Task: estimate the PET-MAD-S 1.6+D3(BJ) (machine-learned potential) result for Ga4 S1 Se2 Te1 (P3m1).
Answer: lowest q = 0 optical phonon frequency ν_opt (minus sign if imaginary) 18.65 cm^-1

Q: What does DFT-r2SCAN give for Ag1 Ca1 (Cmcm) ((001) plane strained biaxially by +0.5%)?
A: The lattice parameter along the a axis is 4.135 Å, the b-axis length is 11.37 Å, the c-axis lattice parameter is 4.598 Å, the calculated density is 4.544 g/cm^3, the average nearest-neighbour interatomic distance is 3.015 Å and the shortest Ag nearest-neighbour distance is 2.842 Å.
Measurements on Ag1 Ca1 (Cmcm) find a = 4.08, b = 11.48, c = 4.65 Å (diffraction, on the paper's own axes).

Task: estimate the SevenNet-0 (machine-learned potential) result for MgCu2ZnO4 (P3m1).
Answer: Hill-averaged shear modulus G_H 23.90 GPa, Hill-averaged Young's modulus 67.21 GPa, elastic tensor component C11 166.1 GPa, elastic tensor component C12 116.8 GPa, elastic tensor component C13 94.20 GPa and elastic tensor component C33 140.3 GPa

Task: estimate the DFT-r2SCAN result for ordered Hf0.5Ti0.5N (P4/mmm) ([100]–[001] shear strain: +2.4%).
Answer: average nearest-neighbour interatomic distance 2.198 Å, shortest Hf nearest-neighbour distance 2.198 Å and d_max from Hf to its first coordination shell 2.200 Å

Q: What does MACE-MPA-0+D3(BJ) (machine-learned potential) give for Al2 O6 Sr1 Ti1 (I-42m)?
A: The lowest q = 0 optical phonon frequency ν_opt (minus sign if imaginary) is -305.9 cm^-1.

Q: What does PBE+U give for lithium gadolinium molybdate (P2/c)?
A: The lattice parameter along the a axis is 5.035 Å, the b-axis length is 6.036 Å, the c-axis lattice parameter is 11.00 Å and the lattice parameter β (conventional cell) is 113.3 °.

Task: estimate the PBE+D3(BJ) result for S1 Se1 Ti1 (P3m1).
Answer: volume per atom 20 A^3/atom

Task: estimate the DFT-PBEsol result for hafnium silicate (F222).
Answer: formation energy from the elements -3.0 eV/atom
When HfSiO4 (hafnon (zircon structure), I41/amd) is measured, the formation enthalpy is -2050.6 kJ/mol (298 K, drop solution calorimetry).

Q: What does vdW-DF-cx give for Al1 Co2 Ir1 Ti2 (Amm2) ((100) plane strained biaxially by +1.5%)?
A: The mean density of states in a window of roughly ±0.2 eV centred on E_F is 0.764 states/eV per atom, the E_strained − E_unstrained is 3.999 meV per atom and the average in-plane stress (tensile positive) is 3.260 GPa.

Task: estimate the MACE-MPA-0 (machine-learned potential) result for Co3 Cu3 Pt2 (P4mm) ([001]–[110] shear strain: +3.6%).
Answer: E_strained − E_unstrained 5.234 meV per atom and shear stress σ_s 3.662 GPa

Q: What does DFT-PBEsol give for Ag3 Cu3 Sn2 (Pmm2)?
A: The lattice parameter along the a axis is 4.490 Å, the b-axis length is 5.801 Å, the c-axis lattice parameter is 4.957 Å, the calculated density is 9.667 g/cm^3, the average nearest-neighbour interatomic distance is 2.732 Å and the shortest Sn nearest-neighbour distance is 2.708 Å.

Task: estimate the HSE06@PBE result for F1 Na2 Te2 Y1 (Cmmm).
Answer: computed minimum vertical band gap 2.104 eV

Task: estimate the DFT-PBE result for Ba2 O9 Sr1 Ti3 (Cmmm) (-3.6% strain along [010], no Poisson relaxation).
Answer: uniaxial tensile stress (negative in compression) -12.62 GPa

Task: estimate the SevenNet-l3i5 (machine-learned potential) result for LiCAF (P312).
Answer: volume per atom 12 A^3/atom
Experimentally, LiCaAlF6 (P-31c) has a volume of 11.63 Å³/atom (diffraction).

Task: estimate the DFT-PBE result for Ba2 Ca1 Hf3 O9 (Amm2) (uniaxial strain ε = -2.4% along [100]).
Answer: d_max from Ba to its first coordination shell 3.639 Å and average transverse strain 0.566 %

Q: What does DFT-PBEsol give for Nb1 O8 Ta2 V1 (Cmmm) ((010) plane strained biaxially by -3%)?
A: The magnetic moment is 0.2 Bohr magnetons per atom.

Task: estimate the DFT-PBEsol result for Ge1 Pb3 Sn2 (Imm2) ((010) plane strained biaxially by +1.5%).
Answer: mean density of states in a window of roughly ±0.2 eV centred on E_F 0.205 states/eV per atom, E_strained − E_unstrained 3.013 meV per atom and average in-plane stress (tensile positive) 1.000 GPa

Task: estimate the MS2 result for Al4 Nb3 Ru8 Ti1 (R-3m) ((0001) plane strained biaxially by +2.4%).
Answer: mean density of states in a window of roughly ±0.4 eV centred on E_F 0.259 states/eV per atom, E_strained − E_unstrained 22.03 meV per atom and average in-plane stress (tensile positive) 9.966 GPa

Q: What does MS2 give for ordered TiSi0.75Ge0.25 (P2/m)?
A: The mean density of states in a window of roughly ±0.2 eV centred on E_F is 0.499 states/eV per atom.

Task: estimate the DFT-PBEsol result for Al1 S4 Ta1 (Cmmm) (uniaxial strain ε = -1% along [100]).
Answer: volume per atom 19 A^3/atom

Q: What does DFT-PBEsol give for ordered AlP0.75Sb0.25 (Cm)?
A: The calculated density is 2.994 g/cm^3, the average nearest-neighbour interatomic distance is 2.397 Å, the lattice parameter along the a axis is 13.21 Å, the b-axis length is 3.984 Å, the c-axis lattice parameter is 6.905 Å and the lattice parameter β (conventional cell) is 100.0 °.

Task: estimate the PW91 result for HfNi2Si2 (I4/mmm).
Answer: computed bandgap 0.0 eV

Task: estimate the DFT-PBEsol result for FePdSi4 (R-3m) (-0.75% biaxial strain in the (0001) plane).
Answer: mean density of states in a window of roughly ±0.2 eV centred on E_F 0.362 states/eV per atom, E_strained − E_unstrained 0.794 meV per atom and average in-plane stress (tensile positive) -1.477 GPa

Q: What does DFT-PBEsol give for Al1 Co1 Pt1 Ti1 (Pmmm)?
A: The formation energy from the elements is -0.7 eV/atom.